Simulation summary

1. AuBe5-type Ni5U, (001)-plane biaxial strain: +3%: MACE-MPA-0 (machine-learned potential) volume 13.4 Å³/atom
2. VTiAs in P-62m: DFT-PBEsol volume 14.5 Å³/atom
3. SnCaO3 in P4/mbm: rigid-ion Morse (force field) volume 12.6 Å³/atom; vs measured: SnCaO3 (Pm-3m): volume = 10.97 Å³/atom (diffraction)
4. Zn3Hg2MgTe6 in Pmm2, at 2 gigapascals: r²SCAN+D4 volume 30.0 Å³/atom
5. VTi3N2 in Imma: SevenNet-l3i5 (machine-learned potential) volume 12.0 Å³/atom
6. Hf2TeSe6 in P-31m: r²SCAN+D3(BJ) volume 26.1 Å³/atom
7. ordered YTe0.5S0.5 in R3m: DFT-HSE06 volume 24.7 Å³/atom
8. C8H10N14O4 in P-1, -2% biaxial strain in the (001) plane: r²SCAN+D4 volume 9.4 Å³/atom; vs measured: unstrained C8H10N14O4 (P-1): volume = 9.96 Å³/atom (150 K, diffraction)
9. Co4Ag in I4/m, (001)-plane biaxial strain: -3%: PET-OMat-S (machine-learned potential) volume 12.0 Å³/atom
10. Ga2Ru in Fddd, (001)-plane biaxial strain: -0.5%: MS1 volume 13.8 Å³/atom
11. MoVN2 in Pmm2: DFT-r2SCAN volume 9.3 Å³/atom
12. Hg2Cd3S3Te2 in I-4m2: vdW-DF3-opt1 volume 29.0 Å³/atom
13. GeSbS in C2/m: r²SCAN+rVV10 volume 26.0 Å³/atom
14. AlB2-type USi2, (10-10)-plane biaxial strain: +3%: MS-B86bl volume 18.0 Å³/atom; vs measured: unstrained USi2 (P6/mmm): volume = 20.08 Å³/atom (diffraction)
15. Pb5Mg2S5Se2 in Cm, -1% uniaxial deformation along [010]: PET-MAD-S 1.6 (machine-learned potential) volume 24.8 Å³/atom
16. Ru2As3P in Pm: DFT-PBEsol volume 16.0 Å³/atom
17. TiNb2Ge2 in P4/mbm: DFT-r2SCAN volume 16.4 Å³/atom
18. AgRb2F5 in P4/mmm, -1% uniaxial deformation along [100]: DFT (LDA) volume 16.8 Å³/atom
19. GeBr4 in I-42m: r²SCAN+D3(BJ) volume 34.8 Å³/atom; vs measured: GeBr4 (P21/c): volume = 34.68 Å³/atom (93 K, diffraction)
20. Ru3ZnSi2 in P4/mmm, at 9 GPa: PET-OMat-S (machine-learned potential) volume 12.5 Å³/atom
21. Al5SiS4 in I4/m: DFT-HSE06 (remark: doubtful: this method may have relaxed the cell to another structure than the given one) volume 18.4 Å³/atom
22. ordered ScSi1.5Ge0.5 in Pm: DFT-PBEsol (remark: doubtful: it relaxed to a cell whose proportions differ from the given one's by over 8%) volume 16.6 Å³/atom
23. MoTaAsP in Imm2: DFT-r2SCAN volume 15.9 Å³/atom
24. RuV10 in C2/m: r²SCAN+rVV10 volume 13.1 Å³/atom
25. CuRbC2 in P4_2/mmc: DFT-r2SCAN volume 25.0 Å³/atom; vs measured: volume = 25.13 Å³/atom (diffraction)
26. TiBaSe3 in P3m1: PBEsol+U volume 26.4 Å³/atom
27. TaLaBa2O6 in R-3, +0.75% uniaxial deformation along [1-100]: MACE-MPA-0 (machine-learned potential) volume 16.6 Å³/atom
28. Ni2Nb2GeSi in Pmc2_1: PET-OMat-S (machine-learned potential) volume 14.0 Å³/atom
29. HfRb4Se4 in I-42m, (001)-plane biaxial strain: +2.25%: MACE-MPA-0 (machine-learned potential) volume 52.0 Å³/atom
30. H2V2O5 in C2/m, (001)-plane biaxial strain: +1.2%: DFT-PBEsol volume 9.2 Å³/atom
31. CaLaY2Te4 in P2/m, +0.8% uniaxial strain along [001]: DFT-PBEsol volume 29.9 Å³/atom
32. Si2HCl5 in P2_1/c, +2.4% uniaxial deformation along [001]: rVV10 volume 25.7 Å³/atom